| compound | symmetry | case | method | remark | volume [Å3/atom] | expt. |
|---|---|---|---|---|---|---|
| VPt5 | P4/mmm, #123 | - | r2SCAN meta-GGA | - | 15 | - |
| Ga5AlP4As2 | P3m1, #156 | - | DFT (PBEsol) | - | 21 | - |
| Sc3Al2AgSe8 | R3m, #160 | - | BEEF-vdW | - | 25 | - |
| Rb3Cl2Br | P-3m1, #164 | - | DFT-LDA | - | 34 | - |
| NiO | R-3m | -1% uniaxial strain along [1-100] | rigid-ion Morse (force field) | - | 9 | unstrained NiO (Fm-3m): volume = 9.11 Å³/atom (diffraction) |
| Mg2CoZn3 | R-3m, #166 | - | r2SCAN+rVV10 | - | 15 | - |
| barium metatantalate | C2/m, #12 | - | DFT (PBEsol) | - | 15 | - |
| Pd2AgZn | Fm-3m | at 8 GPa | r2SCAN meta-GGA | - | 14 | - |
| copper(II) selenite | P-1, #2 | under an applied pressure of 8 GPa | rVV10 | not the ground state | 11 | CuSeO3 (P21/c) at ambient pressure: volume = 13.36 Å³/atom (diffraction) |
| IrAgCu2 | P4/mmm, #123 | under an applied pressure of 5 GPa | PET-OMat-S (machine-learned potential) | - | 14 | - |
| MgHfN2 | R-3m, #166 | -0.5% [0001] uniaxial strain | rVV10 | - | 11 | - |
| In2AsBi | I-42d | - | GAM | - | 37 | - |
| MnIn12 | Im-3, #204 | - | r2SCAN meta-GGA | - | 25 | - |
| CdSc2O | R3m, #160 | - | DFT (PBEsol) | - | 16 | - |
| ordered In0.5Ga0.5As | Cm, #8 | ε_biax = +1.5% in the (001) plane | MACE-MPA-0 (machine-learned potential) | - | 27 | - |
| MoRuNi2 | I-4m2, #119 | - | BEEF-vdW | - | 13 | - |
| HfCoNiSi3 | R3m, #160 | ε_biax = +1% in the (0001) plane | DFT-LDA | - | 14 | - |
| Na2LaBiTe4 | P2/m | - | PET-MAD-S 1.6 (machine-learned potential) | - | 34 | - |
| CaNi4O8 | R-3m, #166 | - | HSE03 | - | 12 | - |
| L12 FePd3 | Pm-3m, #221 | ε_biax = +3% in the (110) plane | SevenNet-l3i5 (machine-learned potential) | - | 15 | - |
| ordered Ga0.5Al0.5P | R3m, #160 | - | PET-OMAD-S (machine-learned potential) | - | 20 | - |
| WCoIrRh | I-4m2, #119 | - | r2SCAN meta-GGA | - | 14 | - |
| Al3Co2 | P-3m1, #164 | - | PET-OMat-S (machine-learned potential) | - | 14 | - |
| Sc2ZrN3 | Immm, #71 | -0.5% [010] uniaxial strain | r2SCAN meta-GGA | - | 12 | - |
| WSi2C3 | P63mc | - | DFT-LDA | - | 11 | - |
| Ga3NPAs | Cm | - | PET-MAD-S 1.6 (machine-learned potential) | - | 18 | - |
| InAl2BN4 | P-42m, #111 | under an applied pressure of 5 GPa | DFT (PBEsol) | - | 10 | - |
| MgYSiGe2 | P3m1, #156 | - | DFT (PBEsol) | - | 21 | - |
| aluminum monotelluride | Fm-3m, #225 | - | r2SCAN+SOC | - | 25 | - |
| Ca2ReNi2 | C2/m, #12 | - | HSE06 hybrid DFT | - | 19 | - |
| BaAlCu2 | R3m, #160 | - | HSE06 hybrid DFT | - | 24 | - |
| Lu4Se3O4 | Amm2 | - | PBEsol0 | - | 17 | - |